Crystal  Space group  Case  Theory  Remark  Result  measured
CdHgSe4Zn2  P3m1  under biaxial strain of +1% in the (0001) plane  DFT (PBEsol)  doubtful: the gap is so narrow that the bands may be crossed or inverted  calculated E_gap 0.11 eV  -
B4NiSc3  Immm  -  DFT (PBE)  -  formation enthalpy -0.29 eV/atom  -
S2Se4Sn2Ti  P3m1  under uniaxial strain of +2% in the [11-20] direction, other dimensions fixed  HSEsol  doubtful: the step to a band edge, which was taken from another method's bands, may not hold here  calculated E_gap 0.53 eV  -
PtS4Sn  -  ultrathin sheet  WC  -  ionization potential (IP) 6.08 eV  -
TiAl2  Cmmm  +2.4% uniaxial strain along [100], other dimensions held  PET-OMat-S (machine-learned potential)  -  lowest zone-center optical phonon frequency (negative if imaginary) 199.7 cm^-1  -
AlGaMn6  Cmmm  under biaxial strain of +0.8% in the (001) plane  PET-OMat-S (machine-learned potential)  -  volume per atom 12.6 Å^3/atom  -
Fe9NiPt2  P4/mmm  -  EAM (force field)  doubtful: it relaxed to a cell whose proportions differ from the given one's by over 8%  bulk modulus B_0 207 GPa  -
FeNi  C2/m  -  PET-OMat-S (machine-learned potential)  -  volume per atom 11.2 Å^3/atom  FeNi (P4/mmm): volume 11.49 Å³/atom (diffraction)
Al4SSe3  P3m1  -  PBE+D3(BJ)  -  bulk modulus B_0 32 GPa  -
CNNbZr  P4/mmm  under biaxial strain of +0.5% in the (001) plane  r²SCAN+rVV10  -  electronic DOS in a window of about ±0.2 eV centered on the Fermi energy 0.351 states/eV per atom; average Fermi velocity 8.120 10⁵ m/s  -
S8Se2Sn4Zr  P3m1  under biaxial strain of +0.5% in the (0001) plane  DFT-LDA  -  calculated E_g (direct) 1.006 eV  -
GePdSi  P4/nmm  -  DFT (PBE)  -  formation enthalpy -0.09 eV/atom  -
AgCu2Ti  Fm-3m  -  LDA (VWN)  -  electronic DOS in a window of about ±0.2 eV centered on the Fermi energy 0.806 states/eV per atom; average Fermi velocity 3.247 10⁵ m/s  -
HgPb6S8Zn  P2/m  -  SevenNet-l3i5 (machine-learned potential)  -  volume per atom 27.4 Å^3/atom  -
AlIn3O6  R3  under biaxial strain of -1.2% in the (0001) plane  DFT (PBE)  -  calculated E_gap 1.67 eV  -
CaGaO6SrTa  I-4  +3.6% equibiaxial strain in (001), other strain components zero  DFT (PBEsol)  -  strain energy per atom 30.95 meV/atom; ⟨σ_∥⟩ (tension positive) 10.95 GPa  -
CdHgSTe  Pmm2  under biaxial strain of +2% in the (001) plane  r2SCAN meta-GGA  -  unit-cell parameter a 4.518 Å; unit-cell parameter b 4.523 Å; c-axis lattice parameter 6.000 Å; D_calc 6.401 g/cc; ⟨d_NN⟩ 2.661 Å; distance from cadmium to the closest atom in its first coordination shell 2.597 Å  -
I2K2Na2O  I4/mmm  -  DFT (PBEsol)  -  bulk modulus B_0 18 GPa  -
LiCrRu2  Fm-3m  +1% biaxial strain in the (001) plane, other dimensions held  PET-MAD-S 1.6 (machine-learned potential)  -  strain energy per atom 3.601 meV/atom; ⟨σ_∥⟩ (tension positive) 4.731 GPa  -
Ga2O5Ti  C2/c  uniaxially strained by +0.8% along [010]  DFT (PBE)  -  strain energy per atom 0.416 meV/atom; uniaxial tensile stress (negative in compression) 1.715 GPa  -
OsS2  Pa-3  on the lattice of FeS2  r2SCAN meta-GGA  -  bulk modulus B_0 371 GPa  -
MgO5Zn4  R3m  +3% equibiaxial strain in (0001), other strain components zero  MACE-MPA-0 (machine-learned potential)  -  strain energy per atom 19.09 meV/atom; ⟨σ_∥⟩ (tension positive) 7.649 GPa  -
GeSi  Imm2  -  r2SCAN meta-GGA  -  unit-cell parameter a 3.925 Å; unit-cell parameter b 11.76 Å; c-axis lattice parameter 5.543 Å; D_calc 3.922 g/cc; ⟨d_NN⟩ 2.375 Å; closest interatomic contact involving silicon 2.349 Å  -
MgTe2Zn  P3m1  under biaxial strain of +3% in the (11-20) plane  LAK  -  volume per atom 33.7 Å^3/atom  -